TPSS run on CdHgZn4Se6 (P3m1) (remark: doubtful: it includes the strain energy of another functional's geometry) finished: formation energy per atom = -0.55 eV atom⁻¹
LDA run on Cs1 Cu1 Se1 (Cmcm), +1.2% uniaxial strain along [100] (remark: without LO-TO splitting) finished: highest Γ-point phonon frequency = 349 cm-1
HSE06 run on HfTiNb8 (Cmmm), +3% biaxial strain in the (010) plane finished: calculated energy gap = 0.00 eV
vdW-DF2 run on Cu1 Hf4 Sc1 (P4/mmm) finished: electronic density of states near the Fermi level (within about 0.2 eV) = 1.087 states/eV per atom
r2SCAN run on N4 Si1 Sn1 Zn2 (I-4) finished: lattice constant a = 4.589 angstrom, c-axis lattice parameter = 8.936 angstrom, volumetric mass density = 5.888 g/cm³, mean nearest-neighbour distance = 1.867 angstrom
HSE03 run on Ba2VO4 (I4/mmm), +3% biaxial strain in the (100) plane finished: maximum atom-resolved spin moment = 0.848 μB, strain energy per atom = 14.25 meV per atom, average in-plane normal stress (+ tensile, − compressive) = 4.659 GPa
M05-2X run on Ag1 F6 Na1 (R-3), +2% uniaxial strain along [1-100] finished: calculated energy gap = 7.25 eV
PBEsol run on CoPd5 (Cmmm) finished: electronic density of states near the Fermi level (within about 0.2 eV) = 1.417 states/eV per atom, spin polarization ratio near the Fermi energy = -53.22 %, isotropic shear modulus μ (Hill approximation) = 76.12 GPa, VRH-averaged elastic modulus E = 203.2 GPa, maximum atom-resolved spin moment = 2.150 μB, νH = 0.335
MS2 run on AlNbO4 (F-43m) finished: formation energy per atom = -2.79 eV atom⁻¹
vdW-DF-cx run on ordered In0.5Al0.5N (P3m1) finished: calculated direct gap Eg,dir = 1.091 eV [measured: In0.5Al0.5N (alloy, wurtzite, P63mc): optical gap = 2.56 eV (film, sputtered on sapphire, degenerate n-type 10^20-10^21 cm-3, Burstein-Moss shifted)]
r2SCAN run on Hg3Zn2Se5 (R3m) finished: formation energy per atom = -0.46 eV atom⁻¹
r²SCAN+D4 run on N1 O1 P1 (P32) finished: minimum optical phonon frequency ω_min at the Γ point (imaginary modes negative) = 170.2 cm-1, average electronic part of the relative permittivity = 3.285, directionally averaged long-wavelength refractive index = 1.812, refractive index difference ne − no = 0.030
HSE06 run on Al1 Fe1 Mn1 W1 (F-43m), +2% biaxial strain in the (001) plane, other dimensions held (remark: without LO-TO splitting) finished: highest Γ-point phonon frequency = 353 cm-1
HSE06 run on manganese aluminum boride MAB phase, +2% uniaxial strain along [100] finished: electronic density of states near the Fermi level (within about 0.2 eV) = 0.104 states/eV per atom, spin polarization ratio near the Fermi energy = 93.78 %, maximum atom-resolved spin moment = 0.627 μB, strain energy per atom = 4.947 meV per atom, σ (uniaxial, tension positive) = 8.898 GPa [measured: unstrained Mn2AlB2 (Cmmm): ordered moment = 0.71 μB (for Mn, 1.6 K, neutron powder diffraction)]
EV93 run on Rb2SeCl4I2 (I4/mmm) finished: calculated energy gap = 1.71 eV
HSE06 run on Ba1 Ge2 Pd1 Si1 (I4mm) finished: elastic constant C33 = 128.1 GPa, elastic constant C44 = 50.29 GPa, νH = 0.283, vL (polycrystal) = 4.510 km/s, transverse wave speed cT in a polycrystalline solid = 2.482 km/s, Debye temperature from elastic constants = 299.0 K
r2SCAN run on CuVO3 (Cm) (remark: doubtful) finished: static k value = 9.4
PBEsol run on Bi2 O6 Sn1 Sr1 (R3), at 4 GPa (remark: without LO-TO splitting) finished: highest Γ-point phonon frequency = 590 cm-1
optB88-vdW run on Cu2 Se4 Zn1 Zr1 (I-42m) finished: me* = 0.61 m₀
PBEsol run on Cu2 In1 Mg3 (P4/mmm), +1.5% biaxial strain in the (001) plane, other dimensions held (remark: doubtful: the k-mesh, or the interpolation on it, may be too coarse) finished: strain energy per atom = 3.747 meV per atom, average in-plane normal stress (+ tensile, − compressive) = 1.851 GPa
SevenNet-0 (machine-learned potential) run on Cu2 Nb1 (I4/mmm) finished: formation energy per atom = 0.12 eV atom⁻¹
MACE-MPA-0+D3(BJ) (machine-learned potential) run on ordered AlTe0.5Se0.5 (R3m) finished: isotropic shear modulus μ (Hill approximation) = 16.24 GPa, VRH-averaged elastic modulus E = 41.20 GPa, elastic constant C11 = 69.09 GPa, elastic constant C12 = 23.26 GPa, elastic constant C13 = 15.97 GPa, elastic constant C33 = 35.26 GPa
r2SCAN run on Ge4 Pb3 Si4 Sn1 (P1) finished: electronic density of states near the Fermi level (within about 0.4 eV) = 0.087 states/eV per atom, highest phonon frequency at q = 0 for the cell used in the calculation = 414.9 cm-1, energy relative to the composition-weighted average of SnGeSi and PbGeSi in their C2/m forms = 4.479 meV per atom
HISS+SOC run on Mo3 S7 Sn1 Te1 (P3m1), +0.5% uniaxial strain along [1-100] finished: electronic density of states near the Fermi level (within about 0.4 eV) = 0.055 states/eV per atom